DFT results

r²SCAN run on CuTiTe₂ (P2₁/m) finished: B_0 = 55 GPa
r²SCAN run on Mn₁₁Pd₂₁ (P4/mmm) finished: B_0 = 152 GPa
r²SCAN+U run on triplite-type Co₂(PO₄)F finished: volume = 11.1 Å^3/atom
r²SCAN run on VSi (Cmcm) finished: heat of formation = -0.42 eV/atom
r²SCAN run on HfNiAu (Pnma) finished: heat of formation = -0.48 eV/atom
HSE run on 8H-SiC (P63mc) finished: frequency of the most intense IR-active phonon with the HSE06 hybrid functional = 811 cm-1, band strength A of the most intense infrared absorption with the HSE06 hybrid functional = 1711 km/mol per formula unit, volume-normalised total infrared band strength at the HSE06 level = 126.15 km/mol per Å³, HSE06-calculated ratio of the strongest infrared line's strength to the summed strength of all lines = 66 %, highest Γ-point phonon frequency without LO–TO splitting (HSE06) = 979 cm-1; vs observed: SiC (3-layer polytype, F-43m): highest zone-centre phonon 795 cm⁻¹ (Raman)
HSE06+D3 run on CuIn₃Sb₂Te₂ (Fmm2) finished: total magnetic moment per atom = 0.00 Bohr magnetons per atom
r²SCAN run on Fe2Co5 (C2/m), (201) surface finished: specific surface energy = 2.74 J/m^2